DFT results

At the GGA-PBEsol level, monoclinic HfO8Ti2Zr in Pm, no. 6 shows a density ρ of 3.718 g/cm³, a mean nearest-neighbour distance of 1.893 Å, a unit-cell edge length a of 6.130 Å, a b of 3.851 Å, a lattice constant c of 9.336 Å and a β (conventional cell) of 90.03 deg.

According to HSE06@PBE, the (11-20) face of trigonal Al3GaN4 in P3m1, no. 156 (4.7 Å thick) has a theoretical bandgap energy of 2.95 eV. When Al3GaN4 (alloy, P63mc) is measured, the band gap is 5.2 eV (film, doped, 295 K, photoluminescence).